At the PET-OMat-S (machine-learned potential) level, the point defect Ge_Al (4-fold site) in intermetallic SrAl₄ (space group I4/mmm) (sublattice concentration 1/20) shows a substitution energy of 0.0 eV.

At the r2SCAN meta-GGA level, O substituting for N in rock-salt ZrN (space group Fm-3m) (1 in 16) shows a substitution energy of -1.5 eV.

According to DFT (PBEsol), a (001)-oriented bcc elemental chromium surface (5.6 Å thick) (remark: doubtful) has an E_vac − EF of 4.2 eV. As measured, Cr (Im-3m) has a work function of 4.44 eV (photoelectric).

According to DFT (PBE), the hafnium titanium niobium nitride HfTi₂Nb₃N₆ (space group Pmm2) has a DOS within ~0.4 eV of EF of 0.410 states/eV per atom.

According to DFT (PBE), the indium gallium arsenide In₃Ga₂As₅ (space group Cm) has a softest optical mode frequency at q = 0 (negative if unstable) of 47.50 cm⁻¹.

According to DFT (PBEsol), Sn substituting for In (3-fold site) in In2NAs (space group R3m) (12.5% Sn) has a lattice constant a of 3.896 angstrom, a unit-cell edge length c of 19.65 angstrom, an average of the 3 shortest interatomic distances from the doping site of 2.273 angstrom and a per-atom volume change ΔV/V0 of 1.151 %.

According to HSE06@PBE, a sheet of BiSbTe3 (space group R3m) (2 layers) has a computed energy gap of 0.7 eV.

At the r2SCAN meta-GGA level, a sheet of Ge2Sb4SeTe7 (space group Cm) (2 layers) (remark: doubtful) shows an ionization potential (IP) of 4.2 eV.

At the DFT-LDA level, a (112̄0) slab of scandium niobium cobalt antimonide ScNbCo₂Sb₂ (space group R3m) (6.3 Å thick) shows an E_vac − EF of 4.4 eV.

According to DFT (PBEsol), a neutral O vacancy (site 3 of 3) in GeSi3O8 (space group C2/m) (36-atom cell, from the pure elements) has a formation energy of 5.4 eV.

According to LAK, GeSiO₄ (space group C2) (remark: doubtful: it includes the strain energy of another functional's geometry) has a formation energy of -2.4 eV atom⁻¹.

According to r2SCAN meta-GGA, a (110)-oriented alpha-thorium disilicide surface (4.3 Å thick) has a mean distance to the closest neighbouring atom of 2.622 angstrom, a geometric slab thickness excluding atomic radii of 3.057 angstrom and a minimum interatomic distance of 2.360 angstrom.

At the DFT (PBEsol) level, a (112̄0) slab of magnesium zinc oxide MgZnO₂ (space group P3m1) (8.2 Å thick) shows a surface energy σ of 1.2 J/m².

According to PET-OMAD-S (machine-learned potential), Zn₄Te₃Se (space group Amm2) has a volume per atom of 27 Å^3/atom.

At the PBE+D3(BJ) level, Ga₄AsP₃ (space group P4̄3m) shows a compression modulus of 82 GPa.

According to DFT (PBE), iron palladium (FePd) (space group P6₃/mmc) has a magnetization M of 1.6 μB/atom. Experimentally, Fe0.5Pd0.5 (alloy, Fm-3m) has a saturation moment per atom of 1.586 μB.

According to r2SCAN meta-GGA, the point defect Moᵢ× in MoWSe₂Te₂ (space group P3m1) (calculated in a cell of 24 atoms) has a computed largest energy gap near the Fermi level of 0.241 eV and a computed energy gap between occupied and unoccupied states of 0.241 eV.

At the DFT (PBE) level, a (001)-oriented pyrite platinum diphosphide surface (5.7 Å thick) (remark: doubtful: it includes the strain energy of another functional's geometry) shows a surface energy σ of 1.2 J/m².

According to DFT-LDA, a (110)-oriented intermetallic Al₂Cu surface (space group Immm) (9.0 Å thick) has a DOS within ~0.2 eV of EF of 0.322 states/eV per atom.

At the rev-vdW-DF2 level, Sn₄AsS₂Cl (space group Pm) shows a volume per atom of 26 Å^3/atom.

At the TPSS level, Se substituting for As in AlAs (space group I-4m2) (under -1% of biaxial strain in the (001) plane, 1 in 27) shows a computed largest energy gap near the Fermi level of 1.420 eV and a computed energy gap between occupied and unoccupied states of 0.000 eV. In experiments on undoped AlAs (zinc blende, F-43m), the band gap is 2.15 eV (300 K, indirect).

According to HSE06@PBE, the (0001) surface of corundum-type In2O3 (space group R-3c) (9.8 Å film) has an ionization potential (IP) of 7.6 eV. In experiments on In2O3 (Ia-3), the ionisation energy is 8.15 eV.

At the DFT (PBE) level, a (100)-oriented Te₅Se surface (space group P2) (11.6 Å thick) shows an ionization potential (IP) of 5.0 eV.

At the DFT (PBEsol) level, a (110) slab of gallium aluminum nitride GaAlN₂ (space group P4/mmm) (8.3 Å thick) shows an ionization potential (IP) of 4.4 eV.